DFT results

1. Na5AgGe2S7 (C2/c): r2SCAN meta-GGA (remark: without LO-TO splitting) top optical phonon 416 cm-1
2. NaLiWO4 (Imma): r2SCAN meta-GGA (remark: without LO-TO splitting) top optical phonon 942 cm-1
3. AlBr2O4(ClO2) (P1): r2SCAN meta-GGA (remark: without LO-TO splitting) top optical phonon 837 cm-1
4. monoclinic Zr$_3$SnO$_8$ (P2, no. 3): r2SCAN meta-GGA (remark: without LO-TO splitting) top optical phonon 759 cm-1
5. Li2HgO2 (I4/mmm): r2SCAN meta-GGA (remark: without LO-TO splitting) top optical phonon 652 cm-1
6. NaVMoO6 (P3): r2SCAN meta-GGA (remark: without LO-TO splitting) top optical phonon 880 cm-1
7. tetragonal CsHfF$_5$ (P4/m, no. 83): r2SCAN+rVV10 (remark: without LO-TO splitting) top optical phonon 608 cm-1
8. orthorhombic HF (Cmc2$_1$, no. 36): r2SCAN meta-GGA (remark: without LO-TO splitting) top optical phonon 3202 cm-1
9. PbHfS3 (R3c): r2SCAN+rVV10 (remark: without LO-TO splitting) top optical phonon 425 cm-1
10. β-TeO$_2$ (Pbca, no. 61): r2SCAN+D4 (remark: without LO-TO splitting) top optical phonon 758 cm-1; vs observed: TeO2 (P41212): highest zone-centre phonon = 786 cm⁻¹ (at 85 K, by Raman scattering, on a single crystal)
11. CaPb2F6 (Immm): r2SCAN meta-GGA (remark: without LO-TO splitting) top optical phonon 340 cm-1
12. trigonal CsHfIO$_6$ (P312, no. 149): r2SCAN+rVV10 (remark: without LO-TO splitting) top optical phonon 701 cm-1
13. tetragonal BaAu$_2$O$_4$ (I4$_1$/a, no. 88): r2SCAN meta-GGA (remark: without LO-TO splitting) top optical phonon 625 cm-1
14. trigonal SrAlTcO$_6$ (P312, no. 149): r2SCAN meta-GGA (remark: without LO-TO splitting) top optical phonon 791 cm-1
15. orthorhombic NaSCN (Pmn2$_1$, no. 31): r2SCAN meta-GGA (remark: without LO-TO splitting) top optical phonon 2085 cm-1
16. tetragonal RbAlO$_2$ (I-42d, no. 122): r2SCAN meta-GGA (remark: without LO-TO splitting) top optical phonon 889 cm-1
17. rhombohedral ZnHfF$_6$ (R-3, no. 148): r2SCAN meta-GGA (remark: without LO-TO splitting) top optical phonon 651 cm-1
18. NaW2O6F (Cc): r2SCAN meta-GGA (remark: without LO-TO splitting) top optical phonon 1011 cm-1
19. rhombohedral NaYS$_2$ (R-3m, no. 166): r2SCAN+rVV10 (remark: without LO-TO splitting) top optical phonon 281 cm-1; vs observed: highest zone-centre phonon = 279 cm⁻¹ (powder, Raman)
20. monoclinic K$_3$F$_7$ (C2/m, no. 12): r2SCAN+rVV10 (remark: without LO-TO splitting) top optical phonon 513 cm-1
21. monoclinic Tc$_7$CuSi$_{13}$ (Cc, no. 9): r2SCAN meta-GGA (remark: without LO-TO splitting) top optical phonon 516 cm-1
22. triclinic Rb$_2$Pd(CN)$_4$ (P-1, no. 2): HSE06 hybrid DFT (remark: without LO-TO splitting) top optical phonon 2260 cm-1
23. SiO2 (I4/m): r2SCAN+rVV10 (remark: without LO-TO splitting) top optical phonon 1247 cm-1; vs observed: SiO2 (P42/mnm): highest zone-centre phonon = 966.2 cm⁻¹ (Raman)
24. orthorhombic Li$_2$GeTe$_2$ (Pmn2$_1$, no. 31): r2SCAN+rVV10 (remark: without LO-TO splitting) top optical phonon 403 cm-1
25. monoclinic Cs$_3$Sc$_3$Zr$_2$S$_{10}$ (Cm, no. 8): r2SCAN+rVV10 (remark: without LO-TO splitting) top optical phonon 349 cm-1
26. KBr2Cl (P2/m): r2SCAN+rVV10 (remark: without LO-TO splitting) top optical phonon 250 cm-1
27. rhombohedral KBiTi$_2$O$_6$ (R3, no. 146): HSE06 hybrid DFT (remark: without LO-TO splitting) top optical phonon 850 cm-1
28. PdAsP (Cc): r2SCAN+rVV10 (remark: without LO-TO splitting) top optical phonon 399 cm-1
29. trigonal Pd$_3$P$_2$S$_8$ (P-3m1, no. 164): r2SCAN meta-GGA (remark: without LO-TO splitting) top optical phonon 722 cm-1; vs observed: highest zone-centre phonon = 720 cm⁻¹ (Raman)
30. monoclinic AuPO$_4$ (C2/c, no. 15): r2SCAN meta-GGA (remark: without LO-TO splitting) top optical phonon 1094 cm-1
31. tetragonal CuZn$_2$GaS$_4$ (I-42m, no. 121): r2SCAN meta-GGA (remark: without LO-TO splitting) top optical phonon 354 cm-1
32. trigonal RaAg$_2$S$_2$ (P-3m1, no. 164): r2SCAN meta-GGA (remark: without LO-TO splitting) top optical phonon 257 cm-1